First-principles data

Within r2SCAN, the lanthanum fluoride LaF3 (Pmmn, no. 59) is found to have an elastic shear modulus of 31.2 GPa, a modulus of elasticity of 82.9 GPa, a Poisson's ratio σ of 0.33, a D_calc of 6.42 g/cm3, a bulk modulus of 49.0 GPa and a universal anisotropy factor AU of 7.5. Experimentally, LaF3 (P-3c1) has a shear modulus of 46 GPa, a Young's modulus of 120 GPa, a Poisson's ratio of 0.32 and a density of 5.99 g/cm³. Experimentally, LaF3 (phase not stated) has a bulk modulus of 160.5 GPa (high-pressure phase). Within r²SCAN+rVV10, C13H11CoNO6 (P-1, no. 2) is found to have an elastic shear modulus of 10.0 GPa, a modulus of elasticity of 27.1 GPa, a Poisson's ratio σ of 0.35, a D_calc of 1.88 g/cm3, a bulk modulus of 17.6 GPa and a universal anisotropy factor AU of 10. Ni2Pd4As3 (Amm2) was studied in r2SCAN, where its elastic shear modulus equals 22.2 GPa, its modulus of elasticity equals 63.7 GPa, its Poisson's ratio σ equals 0.43, its D_calc equals 9.82 g/cm3, its bulk modulus equals 155 GPa and its universal anisotropy factor AU equals 2.1. Within r2SCAN, Ba2Mg15Al2 intermetallic (R-3m, no. 166) is found to have an elastic shear modulus of 29.2 GPa, a modulus of elasticity of 68.4 GPa, a Poisson's ratio σ of 0.17, a D_calc of 2.37 g/cm3, a bulk modulus of 34.7 GPa and a universal anisotropy factor AU of 0.06. Sr2MgIn2 (C2/m) was studied in r2SCAN, where its elastic shear modulus equals 15.2 GPa, its modulus of elasticity equals 39.4 GPa, its Poisson's ratio σ equals 0.29, its D_calc equals 4.32 g/cm3, its bulk modulus equals 31.4 GPa and its universal anisotropy factor AU equals 1.1. Within r2SCAN, CaAuAl4Ge2 (R-3m) is found to have an elastic shear modulus of 47.1 GPa, a modulus of elasticity of 117 GPa, a Poisson's ratio σ of 0.24, a D_calc of 5.02 g/cm3, a bulk modulus of 75.5 GPa and a universal anisotropy factor AU of 0.34. Mg2ZrZn6 intermetallic (P6/mmm, no. 191) was studied in r2SCAN, where its elastic shear modulus equals 39.0 GPa, its modulus of elasticity equals 100 GPa, its Poisson's ratio σ equals 0.29, its D_calc equals 5.90 g/cm3, its bulk modulus equals 77.9 GPa and its universal anisotropy factor AU equals 0.46. Within r2SCAN, Nb2Cr3Al intermetallic (R-3m, no. 166) is found to have an elastic shear modulus of 94.2 GPa, a modulus of elasticity of 247 GPa, a Poisson's ratio σ of 0.31, a D_calc of 7.23 g/cm3, a bulk modulus of 214 GPa and a universal anisotropy factor AU of 0.29. Within r2SCAN, tetragonal Nd2MoO6 (I4_1/acd, no. 142) is found to have an elastic shear modulus of 51.4 GPa, a modulus of elasticity of 134 GPa, a Poisson's ratio σ of 0.30, a D_calc of 6.21 g/cm3, a bulk modulus of 113 GPa and a universal anisotropy factor AU of 0.13. Within r2SCAN, FeCo7 intermetallic (Pmmm, no. 47) is found to have an elastic shear modulus of 86.7 GPa, a modulus of elasticity of 228 GPa, a Poisson's ratio σ of 0.32, a D_calc of 8.88 g/cm3, a bulk modulus of 207 GPa and a universal anisotropy factor AU of 2.8. Tl4CdI6 (P4/mnc) was studied in r²SCAN+rVV10, where its elastic shear modulus equals 10.4 GPa, its modulus of elasticity equals 26.4 GPa, its Poisson's ratio σ equals 0.27, its D_calc equals 6.99 g/cm3, its bulk modulus equals 19.2 GPa and its universal anisotropy factor AU equals 0.36. SrAuZn2Al intermetallic (Imm2, no. 44) was studied in r2SCAN, where its elastic shear modulus equals 26.1 GPa, its modulus of elasticity equals 69.4 GPa, its Poisson's ratio σ equals 0.33, its D_calc equals 7.07 g/cm3, its bulk modulus equals 66.8 GPa and its universal anisotropy factor AU equals 0.76. Within r2SCAN, the silver gallium oxide AgGaO2 (I-42d, no. 122) is found to have an elastic shear modulus of 14.8 GPa, a modulus of elasticity of 42.6 GPa, a Poisson's ratio σ of 0.44, a D_calc of 6.43 g/cm3, a bulk modulus of 110 GPa and a universal anisotropy factor AU of 1.5. In the lab, AgGaO2 (3-layer polytype, R-3m) shows a bulk modulus of 169 GPa (powder, synchrotron XRD to 9.7 GPa). the lanthanum nickel gallium sulfide La3NiGaS7 (P6_3, no. 173) was studied in r2SCAN, where its elastic shear modulus equals 27.6 GPa, its modulus of elasticity equals 71.5 GPa, its Poisson's ratio σ equals 0.29, its D_calc equals 4.68 g/cm3, its bulk modulus equals 56.8 GPa and its universal anisotropy factor AU equals 1.2. Within r2SCAN, the calcium iridium antimonide CaIr2Sb2 (P4/nmm, no. 129) is found to have an elastic shear modulus of 31.5 GPa, a modulus of elasticity of 87.2 GPa, a Poisson's ratio σ of 0.39, a D_calc of 10.4 g/cm3, a bulk modulus of 126 GPa and a universal anisotropy factor AU of 0.10. the strontium copper aluminum sulfide SrCuAlS3 (P2_1/m, no. 11) was studied in r2SCAN, where its elastic shear modulus equals 37.4 GPa, its modulus of elasticity equals 94.5 GPa, its Poisson's ratio σ equals 0.26, its D_calc equals 3.91 g/cm3, its bulk modulus equals 64.5 GPa and its universal anisotropy factor AU equals 0.58.